According to DFT-PBEsol, a neutral vacancy on the O sublattice (V_{O}) (site 2 of 3) in ordered Sn0.25Ge0.75O2 (space group C2/m) (36-atom supercell, referenced to the pure elements) has a defect formation energy of 3.80 eV. According to HISS, the (110) face of ordered Hf0.5Ti1.5Cu (space group P4mm) (4.2 Å thick film) has a work function of 4.28 eV. According to HSEsol, TiFeSi (space group Pnma) has a density of states within about 0.4 eV of the Fermi level of 0.134 states/eV per atom. At the DFT-r2SCAN level, Pd substituting for Cu in Ni2CuAl3 (space group P4/mmm) (1 in 4) shows a density of states within about 0.4 eV of the Fermi level of 0.305 states/eV per atom. At the DFT-PBEsol level, Cu-site Pd (Pd_{Cu}) (site 3 of 4) in MgY3Cu8 (space group Cm) (1 in every 24 substituted) shows a substitution energy of -1.11 eV. According to vdW-DF2, YLuZn2P2O2 (space group P2/m) (remark: doubtful: it includes the strain energy of another functional's geometry) has an energy of formation of -1.97 eV per atom. In experiments on Mg0.25Zn0.75O (alloy, P63mc), the band gap is 3.83 eV (film, optical absorption). According to vdW-DF2, ordered Mg0.25Zn0.75O (space group Cmmm) has a computed widest gap near the Fermi level of 1.549 eV and a computed gap between filled and empty levels of 1.549 eV. At the DFT-PBEsol level, Ca2O2Cl3 (space group C2/m) shows a lowest optical phonon at the zone centre (negative if imaginary) of 84.09 cm⁻¹.